Computed values

At the LDA level, BeZn₅SSe₅ [Pm] (pressurized to 1.5 GPa) shows a theoretical Eg^dir of 1.471 eV.

At the r2SCAN level, ScAu₄ [I4/m] (uniaxial strain ε = +0.8% along [110]) shows a lattice parameter c of 4.034 Å, a D_calc of 15.58 g/cm³, an avg. NN distance rNN of 2.883 Å, a minimum distance from Au to its nearest neighbors of 2.877 Å, a maximum distance from Au to its first-shell neighbors of 3.029 Å and a mean transverse normal strain of -0.285 %.

According to r2SCAN, Hf₂CuNi [Amm2] (with the lattice vectors of Hf₂PtNi) has an avg. NN distance rNN of 2.675 Å and a mean distance between the copper site and the 9 closest atoms of 2.727 Å.

At the HSE06 level, hexagonal cesium magnesium chloride shows a theoretical Eg^dir of 6.690 eV. Experiment gives it a band gap of 8.5 eV.

According to DD-r2SCANH, Cu₂MgSiTe₄ [I-42m] has a theoretical energy gap of 1.6 eV.

According to PBEsol, TaPd₂Al [P4/mmm] has a θD from the mean sound velocity of 350.7 K.

At the optB86b-vdW level, LaAg₂Au₂ [Immm] shows a formation enthalpy of -0.4 eV atom⁻¹.

At the PBEsol level, YCu2Sn [Fm-3m] shows a D_calc of 7.959 g/cm³, an avg. NN distance rNN of 2.831 Å, an a-axis length of 6.537 Å and a mean distance between the tin site and the 8 closest atoms of 2.831 Å.